{"compound": "tetragonal NiAuMg2", "space_group": "P4/mmm", "system": "(110) plane strained biaxially by -1%", "method": "DFT-PBE", "lattice constant a [Å]": 4.437, "lattice constant c [Å]": 3.283, "density [g/cm³]": 7.820, "mean distance to the nearest neighbour [Å]": 2.760, "shortest distance from Mg to its first shell of neighbours [Å]": 2.760, "longest distance from Mg to its first shell of neighbours [Å]": 3.283}
{"compound": "orthorhombic W3MoSe8", "space_group": "Pmm2", "system": "-0.8% uniaxial deformation along [100]", "method": "rev-vdW-DF2", "hole mass (harmonic mean over directions) [m_e]": 0.957, "energy relative to the unstrained cell [meV/atom]": 0.823, "uniaxial stress, positive in tension [GPa]": -1.508}
{"compound": "InAl3O6", "space_group": "R3", "method": "revTPSS", "hole mass (harmonic mean over directions) [m_e]": 2.002}
{"compound": "trigonal LiCaGaAs2", "space_group": "P3m1", "method": "DFT-PBEsol", "remark": "without LO-TO splitting", "top optical phonon [cm⁻¹]": 380}
{"compound": "tetragonal TiNb2N3", "space_group": "I4/mmm", "method": "rSCAN", "density of states within about 0.2 eV of the Fermi level [states/eV per atom]": 0.466}
{"compound": "orthorhombic HfZrN2", "space_group": "Pmmn", "method": "DFT-r2SCAN", "energy of formation [eV per atom]": -1.89}
{"compound": "rhombohedral butter of antimony", "space_group": "R-3", "method": "HSE06@PBE", "calculated band gap [eV]": 4.37}
{"compound": "tetragonal Sr2HfNbO6", "space_group": "P4/mmm", "method": "DFT-PBEsol", "energy of formation [eV per atom]": -3.14}
{"compound": "monoclinic TiPdSi2", "space_group": "P21/m", "system": "at 3 GPa", "method": "DFT-PBEsol", "lattice constant a [Å]": 4.847, "lattice constant b [Å]": 3.508, "lattice constant c [Å]": 6.786, "density [g/cm³]": 6.067, "mean distance to the nearest neighbour [Å]": 2.407, "shortest distance from Ti to its first shell of neighbours [Å]": 2.538}
{"compound": "Hg6PAs3", "space_group": "R-3m", "method": "DFT-PBEsol", "energy of formation [eV per atom]": 0.31}
{"compound": "trigonal InGa4AlN6", "space_group": "P3m1", "method": "PET-MAD-S 1.6 (machine-learned potential)", "lowest optical phonon at the zone centre (negative if imaginary) [cm⁻¹]": 64.18}
{"compound": "orthorhombic Si2GeO6", "space_group": "C222", "method": "PBE0@PBE", "calculated smallest direct gap [eV]": 7.392}
{"compound": "Ta4B3", "space_group": "R3m", "method": "DFT-PBEsol", "calculated band gap [eV]": 0.00}
{"compound": "orthorhombic Ca2PbSn5", "space_group": "Pmmm", "method": "DFT-PBEsol", "volume [Å³ per atom]": 26.3}
{"compound": "cubic cobalt", "space_group": "Fm-3m", "method": "revPBE", "volume [Å³ per atom]": 11.2, "measured": "volume 11.13 Å³/atom (diffraction)"}
{"compound": "YInSe2Cl2", "system": "ultrathin sheet, in the YInTe2Cl2 lattice", "method": "DFT-PBEsol", "calculated smallest direct gap [eV]": 2.334}
{"compound": "monoclinic Ga3AlAs4", "space_group": "Cm", "system": "(001) plane strained biaxially by +0.5%", "method": "GFN1-xTB (tight binding)", "volume [Å³ per atom]": 23.6}
{"compound": "monoclinic Al4P2AsSb", "space_group": "Cm", "method": "PET-MAD-S 1.6 (machine-learned potential)", "energy of formation [eV per atom]": -0.53}
{"compound": "HgMg3S2Se2", "space_group": "P3m1", "system": "-3% biaxial strain in the (11-20) plane", "method": "MACE-MPA-0 (machine-learned potential)", "energy relative to the unstrained cell [meV/atom]": 10.05, "mean in-plane stress, positive in tension [GPa]": -1.963}
{"compound": "CdSnN2", "space_group": "R3m", "method": "MACE-MPA-0 (machine-learned potential)", "volume [Å³ per atom]": 16.3}
{"compound": "monoclinic AlNbSb2Cl2", "space_group": "P2/m", "method": "PBE+D3(BJ)", "density [g/cm³]": 5.199, "mean distance to the nearest neighbour [Å]": 2.630, "lattice constant a [Å]": 6.436, "lattice constant b [Å]": 3.095, "lattice constant c [Å]": 6.990, "β of the conventional cell [°]": 95.11}
{"compound": "cubic MoTeBr", "space_group": "F-43m", "method": "DFT-PBE", "calculated smallest direct gap [eV]": 0.424}
{"compound": "cubic Ti5SiN8", "space_group": "F-43m", "system": "(001) plane strained biaxially by -2%", "method": "PET-MAD-S 1.6 (machine-learned potential)", "volume [Å³ per atom]": 10.2}
{"compound": "tetragonal NiAl2", "space_group": "I4/mmm", "system": "+1% equibiaxial strain in (001), other strain components zero", "method": "RPBE", "density of states within about 0.2 eV of the Fermi level [states/eV per atom]": 0.266, "mean Fermi velocity [10⁵ m/s]": 8.115, "energy relative to the unstrained cell [meV/atom]": 2.731, "mean in-plane stress, positive in tension [GPa]": 2.816}